Calculated properties

We ran GGA-PBE on layered lithium nickel oxide [R-3m] and found that its DOS within ~0.2 eV of E_F is 0.603 states/eV per atom, its average band velocity magnitude at E_F is 1.592 10⁵ m/s, its spin polarization around the Fermi energy is 99.99 % and its maximum site-projected spin moment is 0.771 μ_B. When C7GeSn8 [P3m1] ((0001) in-plane biaxial strain of -0.8%) is calculated with GGA-PBE, the DOS within ~0.4 eV of E_F is 0.155 states/eV per atom. We ran GGA-PBE on tantalum niobium nitride (TaNb5N6) [Pmm2] (+2% [100] uniaxial strain) and found that its lattice parameter a is 3.012 Å, its unit-cell parameter b is 8.622 Å, its unit cell dimension c is 5.080 Å, its crystal density is 9.182 g/cc, its avg. NN distance r_NN is 2.223 Å and its smallest first-neighbour distance of tantalum is 2.215 Å. When TlMnO3 [P63cm] is calculated with PBE+U, the lattice parameter a is 6.128 Å and the unit cell dimension c is 12.04 Å. We ran PET-OMat-S+D3(BJ) (machine-learned potential) on ordered Na0.5Li2.5Bi [P3m1] and found that its bulk modulus K is 27 GPa. When yttrium silver cobalt fluoride (YAgCoF6) [P321] is calculated with PBE+U, the E_form is -2.98 eV atom⁻¹. We ran r²SCAN on INaSiSr2 [P4mm] and found that its average volume per atom is 43.4 Å³ per atom. When ordered Ge0.5Si2.5N4 [I-4] ((100) in-plane biaxial strain of +1.5%) is calculated with GGA-PBE, the strain energy is 4.802 meV per atom and the average in-plane stress (tensile positive) is 5.235 GPa. When ordered Zr0.5Ti0.5C [P4/mmm] is calculated with GGA-PBEsol, the crystal density is 5.922 g/cc, the avg. NN distance r_NN is 2.246 Å, the lattice parameter a is 3.191 Å, the unit cell dimension c is 4.492 Å and the minimum Ti–neighbor distance d_min is 2.246 Å. When Bi2NPSr4 [Amm2] is calculated with r²SCAN+D3(BJ), the calculated band gap is 0.00 eV. When As6B5Ga [Pmm2] (-1% [001] uniaxial strain) is calculated with LDA, the strain energy is 0.963 meV per atom and the axial stress under uniaxial loading (tensile positive) is -2.114 GPa. As measured, unstrained CdS (P63mc) has a volume of 25.12 Å³/atom (diffraction). We ran PET-OMat-S (machine-learned potential) on wurtzite cadmium sulfide [P63mc] ((0001) in-plane biaxial strain of +0.75%) and found that its average volume per atom is 26.4 Å³ per atom. When SiC7 [P-43m] (+2% biaxial strain in the (001) plane, other dimensions held) is calculated with GGA-PBE, the ε(0) is 7.2. When rubidium indium zirconium oxide (RbInZr2O6) [I-42m] is calculated with revTPSS (remark: doubtful: it includes the strain energy of another functional's geometry), the E_form is -2.56 eV atom⁻¹. We ran GGA-PBEsol on silver plumbite [C2/c] (-3% [100] uniaxial strain) and found that its calculated lowest direct band-gap energy E_dir is 1.590 eV. We ran SevenNet-0+D3(BJ) (machine-learned potential) on GeO6Si2 [C2] (+1.5% (100) biaxial strain, out-of-plane dimension fixed) and found that its strain energy is 1.783 meV per atom and its average in-plane stress (tensile positive) is 1.440 GPa. We ran PET-MAD-S 1.6 (machine-learned potential) on GeHgO3 [R32] ((0001) in-plane biaxial strain of -1%) and found that its average volume per atom is 11.5 Å³ per atom. We ran optB86b-vdW on ordered Si0.5Ge0.5 [P63/mmc] (remark: doubtful: it includes the strain energy of another functional's geometry) and found that its ΔE (vs. Pm phase) is 323.1 meV per atom. We ran GGA-PBE on ordered Hf0.25Zr0.75N [C2/m] (-2% [100] uniaxial strain) and found that its DOS within ~0.2 eV of E_F is 0.326 states/eV per atom, its strain energy is 4.976 meV per atom and its axial stress under uniaxial loading (tensile positive) is -6.488 GPa. When KAlF4 [I-4m2] is calculated with PET-MAD-S 1.6 (machine-learned potential), the elastic constant C44 is 8.93 GPa, the Poisson's ratio (Voigt–Reuss–Hill average) is 0.317, the polycrystalline P-wave velocity is 4.010 km/s, the shear sound speed (polycrystalline) is 2.075 km/s and the Debye temperature (elastic) is 278.8 K. When tantalum pentoxide [Pmmn] is calculated with GGA-PBEsol, the harmonic mean of the directional hole effective masses is 2.195 m_e. We ran rSCAN on PZT 50/50 [P4/mmm] and found that its calculated lowest direct band-gap energy E_dir is 2.703 eV. When MgPbGe2N4 [Cm] (at 8 GPa) is calculated with revTPSS, the calculated lowest direct band-gap energy E_dir is 1.291 eV. We ran PBE+D3(BJ) on Sn3C2Ge [I-4m2] (-1% uniaxial strain along [110]) and found that its strain energy is 0.634 meV per atom and its axial stress under uniaxial loading (tensile positive) is -0.949 GPa.